First-principles data

| compound | symmetry | system | functional | remark | result | measured |
|---|---|---|---|---|---|---|
| NaLuSe2 | R-3m | - | HSE | - | volume per atom 25 A^3/atom | - |
| trigonal Au<sub>2</sub>CNV<sub>4</sub> | P-3m1, #164 | (10-10)-oriented surface, 12.6 Å thick layer | r²SCAN | - | workfunction 3.7 eV | - |
| orthorhombic tungsten phosphide | - | (010)-oriented surface, 9.7 Å thick layer | optB88-vdW | - | D(E) averaged from about 0.2 eV below to about 0.2 eV above E<sub>F</sub> 0.580 states/eV per atom | - |
| rhombohedral Ge<sub>2</sub>Te<sub>3</sub> | R-3m, #166 | free-standing 2D crystal, 1L | r2SCAN+rVV10 | - | workfunction 5.0 eV | - |
| orthorhombic Ge<sub>2</sub>PtRh | Pmn2<sub>1</sub>, #31 | - | LDA | doubtful: it includes the strain energy of another functional's geometry | formation energy -0.6 eV atom⁻¹ | - |
| PdAl2 | Fm-3m | (110) surface, 14.6 Å film | HSE | - | D(E) averaged from about 0.2 eV below to about 0.2 eV above E<sub>F</sub> 0.323 states/eV per atom | - |
| Ca4AuSnN2 | Amm2 | (110) surface, 4.3 Å film | LDA | - | D(E) averaged from about 0.2 eV below to about 0.2 eV above E<sub>F</sub> 0.436 states/eV per atom | - |
| tetragonal FeRu<sub>3</sub>Sc<sub>4</sub> | I4/mmm, #139 | - | GGA-PBEsol | - | theoretical band gap 0.0 eV | - |
| tetragonal AlRh<sub>3</sub> | I4/mmm, #139 | (100)-oriented surface, 3.8 Å thick layer | GGA-PBEsol | - | workfunction 5.0 eV | - |
| tetragonal AlNi<sub>2</sub>V | P4/mmm, #123 | neutral vacant vanadium site, 32-atom supercell, elemental reference states | PET-OMat-S (machine-learned potential) | - | formation energy 2.4 eV | - |
| anhydrite III (calcium sulfate) | P6<sub>4</sub>22, #181 | magnesium incorporated on the calcium sublattice, 1 of 6 replaced | GGA-PBEsol | - | substitution energy 2.3 eV | - |
| tetragonal RuSb<sub>2</sub>Y | P4/nmm, #129 | (100)-oriented surface, 13.0 Å thick layer | GGA-PBEsol | - | workfunction 4.1 eV | - |
| monoclinic RhSnY<sub>2</sub> | P2<sub>1</sub>/m, #11 | (010)-oriented surface, 7.7 Å thick layer | HSE | - | workfunction 3.3 eV | - |
| InP (indium phosphide) | - | (110)-oriented surface, 18.7 Å thick layer | HSE12s | - | theoretical smallest direct gap 1.693 eV | bulk InP (cubic (-43m), F-43m): band gap 1.35 eV |
| zincblende zinc polonide | - | (110)-oriented surface, 15.5 Å thick layer | r2SCAN+D3(BJ)-ATM+SOC | doubtful: it includes the strain energy of another functional's geometry | γ<sub>surf</sub> 0.3 J/m^2 | - |
| orthorhombic BaNi<sub>2</sub>O<sub>8</sub>Sr<sub>3</sub> | Amm2, #38 | - | HSE | - | largest on-site spin moment 0.184 μB | - |
| trigonal Pt<sub>2</sub>RhRu<sub>3</sub> | P3m1, #156 | (11-20)-oriented surface, 5.4 Å thick layer | HSE03 | - | workfunction 4.9 eV | - |
| tetragonal Ag2NaAsO4 | I-42m, no. 121 | - | OFR2 | doubtful | hole conductivity effective mass (directional harmonic mean) 2.972 mₑ | - |
| tetragonal BaLaMgO<sub>6</sub>Ru | I-4, #82 | rubidium incorporated on the barium sublattice, 1 of 4 replaced | r²SCAN | not the ground state | unit-cell edge length a 5.602 Å; unit-cell parameter c 8.037 Å; average distance from the dopant site to its 12 nearest neighbors 2.865 Å; ΔV/V (per-atom volumes) -0.413 % | - |
| Ti2TaMo2 | R-3m | neutral Mo-on-Ta antisite, 35-atom cell, from the pure elements | MACE-MPA-0 (machine-learned potential) | - | formation energy 0.3 eV | - |
| tetragonal Co<sub>2</sub>Sb<sub>2</sub>Sr | I4/mmm, #139 | (101)-oriented surface, 12.0 Å thick layer | HSE | - | D(E) averaged from about 0.2 eV below to about 0.2 eV above E<sub>F</sub> 0.183 states/eV per atom; spin polarization near the Fermi level 25.75 %; largest on-site spin moment 1.950 μB | - |
| hexagonal Al<sub>2</sub>CaPd<sub>4</sub>Y | P-6m2, #187 | (11-20)-oriented surface, 4.3 Å thick layer | GGA-PBEsol | - | theoretical band gap 0.0 eV | - |
| MoRh3Zn2 | P4/mmm | (101) surface, 10.9 Å film | WC | doubtful: it includes the strain energy of another functional's geometry | γ<sub>surf</sub> 2.5 J/m^2 | - |
| palmierite-type Ba<sub>3</sub>Nb<sub>2</sub>O<sub>8</sub> | R-3m, #166 | lutetium incorporated on the barium sublattice (6-fold site), 1 of 12 replaced | GGA-PBEsol | doubtful: it includes the strain energy of another functional's geometry | substitution energy 2.0 eV | - |
| rhombohedral Cl<sub>6</sub>Li<sub>2</sub>RbY | R-3, #148 | neutral vacant lithium site, 40-atom supercell, elemental reference states | GGA-PBEsol | - | formation energy 5.0 eV | - |
| tetragonal Al<sub>4</sub>Ba<sub>2</sub>MgZn<sub>3</sub> | P-4m2, #115 | neutral vacant aluminum site (site 1 of 3), 30-atom supercell | HSE | - | D(E) averaged from about 0.4 eV below to about 0.4 eV above E<sub>F</sub> 0.457 states/eV per atom | - |
| rhombohedral RbBiF<sub>6</sub> (rubidium hexafluorobismuthate) | R-3, #148 | - | HISS | - | theoretical smallest direct gap 6.450 eV | - |
| stannite-type Cu<sub>2</sub>HgS<sub>4</sub>Sn | - | silver incorporated on the mercury sublattice, 1 of 4 replaced | HSE | - | theoretical largest energy gap near the Fermi level 0.818 eV; theoretical energy gap between occupied and unoccupied states 0.000 eV | undoped Cu2HgS4Sn (I-42m): band gap 0.83 eV (powder, UV/Vis/NIR diffuse reflectance) |
| hexagonal AuSiY | P-6m2, #187 | (11-20)-oriented surface, 4.3 Å thick layer | HSE | - | workfunction 3.7 eV | - |
| monoclinic Lu<sub>2</sub>Si<sub>2</sub>O<sub>7</sub> (lutetium pyrosilicate) | P2<sub>1</sub>/m, #11 | neutral vacant oxygen site (site 5 of 5), 44-atom supercell | r²SCAN | - | theoretical largest energy gap near the Fermi level 4.113 eV; theoretical energy gap between occupied and unoccupied states 4.113 eV | undoped Lu2Si2O7 (C2/m): optical gap 7.15 eV (10 K, exciton peak in synchrotron VUV luminescence excitation) |
| Co<sub>2</sub>NiRu<sub>2</sub>Si<sub>10</sub> | - | (110) thin film, approximately 9 Å thick, indexed in the ordered unit cell, with V on the outermost Co sites | vdW-DF | - | total magnetic moment per atom 0.1 μB/atom | - |
| hexagonal BiLaNi | P6<sub>3</sub>/mmc, #194 | indium incorporated on the bismuth sublattice, 1 of 12 replaced | mBEEF | - | D(E) averaged from about 0.4 eV below to about 0.4 eV above E<sub>F</sub> 0.545 states/eV per atom | - |